{"formula": "chalcopyrite-type zinc germanium phosphide", "measured": "band gap 2.2 eV (chalcopyrite, 298 K)", "xc": "HSE06@PBE", "computed Eg [eV]": 1.87}
{"formula": "Mg2CdZnO4", "sg": "P3m1", "xc": "HSE06@PBE", "computed Eg [eV]": 2.42}
{"formula": "tellurium dibromide (TeBr₂)", "sg": "P4₂/mnm", "case": "pressurized to 2 GPa", "xc": "rev-vdW-DF2", "computed Eg [eV]": 0.25}
{"formula": "Mg4TeSe3", "sg": "R3m", "case": "-3% biaxial strain in the (0001) plane, other dimensions held", "xc": "DFT (LDA)", "computed Eg [eV]": 1.32}
{"formula": "HfWCN", "sg": "P3m1", "case": "same cell size and shape as HfNbCN", "xc": "rev-vdW-DF2", "computed Eg [eV]": 0.00}
{"formula": "CuInTe2", "sg": "R3m", "measured": "CuInTe2 (chalcopyrite, I-42d): band gap 1.01 eV", "xc": "revTPSS", "computed Eg [eV]": 0.00}
{"formula": "SiGe", "sg": "Pmma", "case": "-0.5% (001) biaxial strain", "measured": "Si0.5Ge0.5 (alloy, amorphous): optical gap 1.43 eV (film, hydrogenated a-Si,Ge:H, about 50 at.% Ge, magnetron sputtered, Tauc plot)", "xc": "HSE06@PBE", "computed Eg [eV]": 0.84}
{"formula": "MgSnPbBr6", "sg": "P312", "case": "at 8 GPa", "xc": "HSE06@PBE", "computed Eg [eV]": 2.13}
{"formula": "HfZr₂SnO₈", "sg": "P4̄m2", "case": "same cell size and shape as HfZr₂TiO₈", "xc": "DFT-PBEsol", "computed Eg [eV]": 2.68}
{"formula": "PdCuTi4", "sg": "P4/mmm", "case": "on the lattice of PdCuAl4", "xc": "DFT-PBE", "computed Eg [eV]": 0.00}
{"formula": "CeB₃C₃", "sg": "R3m", "xc": "DFT (LDA)", "computed Eg [eV]": 0.00}
{"formula": "Mn₂CoPdGe₂", "sg": "P6̄m2", "xc": "DFT-PBE", "computed Eg [eV]": 0.00}
{"formula": "Fe₄CoNi₃", "sg": "P4mm", "case": "-1.2% (100) biaxial strain", "xc": "revPBE", "computed Eg [eV]": 0.00}
{"formula": "Ge₃Si₃N₈", "sg": "C2", "case": "under biaxial strain of +2.4% in the (010) plane, other dimensions fixed", "xc": "PBE0@PBE", "computed Eg [eV]": 4.37}
{"formula": "zinc germanium nitride (ZnGeN₂)", "sg": "R3m", "case": "-1% [0001] uniaxial strain", "measured": "unstrained ZnGeN2 (Pna21): band gap 3.3 eV (approximate value)", "xc": "DFT-PBE", "computed Eg [eV]": 0.00}
{"formula": "RbBe₂BO₃F₂", "sg": "R32", "case": "same cell size and shape as CsBe₂BO₃F₂", "measured": "unstrained RbBe2BO3F2 (R32): optical gap 8.18 eV (UV absorption edge)", "xc": "DFT-PBEsol", "computed Eg [eV]": 5.43}
{"formula": "AgBSi", "sg": "P6₃/mmc", "xc": "BLYP", "remark": "doubtful: it relaxed to a cell whose proportions differ from the given one's by over 8%", "computed Eg [eV]": 0.00}
{"formula": "Zn₂HfSnO₆", "sg": "R3", "xc": "DFT (r2SCAN)", "computed Eg [eV]": 3.38}
{"formula": "LiCdF₃", "sg": "Pm3̄m", "xc": "DFT (r2SCAN)", "computed Eg [eV]": 2.56}
{"formula": "ScSbSe₃", "case": "freestanding sheet", "xc": "DFT (r2SCAN)", "computed Eg [eV]": 0.72}
{"formula": "LaLuGeI2", "case": "sheet", "xc": "HSE06@PBE", "computed Eg [eV]": 0.64}
{"formula": "silicon carbide (SiC)", "sg": "P3m1", "measured": "SiC (4H, P63mc): band gap 3.23 eV (indirect)", "xc": "DFT (LDA)", "computed Eg [eV]": 1.72}
{"formula": "GaAlN₂", "sg": "P3m1", "case": "-0.5% (0001) biaxial strain", "xc": "HSE06@PBE", "computed Eg [eV]": 4.23}
{"formula": "Al2Ga2P2AsSb", "sg": "Cm", "case": "-1.5% biaxial strain in the (100) plane", "xc": "HSE06@PBE", "computed Eg [eV]": 1.25}
{"formula": "IrNi₃Si₄", "sg": "Pm", "xc": "r2SCAN+rVV10", "computed Eg [eV]": 0.00}
{"formula": "Ge2PBr", "case": "sheet", "xc": "DFT (r2SCAN)", "computed Eg [eV]": 1.41}
{"formula": "Ba₂SrZr₂SnO₉", "sg": "P3m1", "case": "+1% (0001) biaxial strain", "xc": "PBE0@PBE", "computed Eg [eV]": 6.39}
{"formula": "InGaAl₂N₄", "sg": "Pm", "case": "[001]–[010] shear strain: +4.5%", "xc": "PW91", "computed Eg [eV]": 1.67}
{"formula": "M'-YTaO4", "sg": "P2/c", "measured": "band gap 5.1 eV (powder, absorption edge and luminescence excitation)", "xc": "GW (G0W0 from PBE)", "computed Eg [eV]": 5.76}
{"formula": "titanium dioxide (TiO₂)", "sg": "P4₂/nmc", "measured": "TiO2 (tetragonal): band gap 3.05 eV", "xc": "hybrid DFT (HSE06)", "computed Eg [eV]": 4.03}
{"formula": "enargite-type copper thiophosphate", "xc": "DFT (LDA)", "computed Eg [eV]": 0.99}
{"formula": "YLuAl2O6", "sg": "P-3m1", "case": "+1% biaxial strain in the (10-10) plane", "xc": "mBJ", "computed Eg [eV]": 5.51}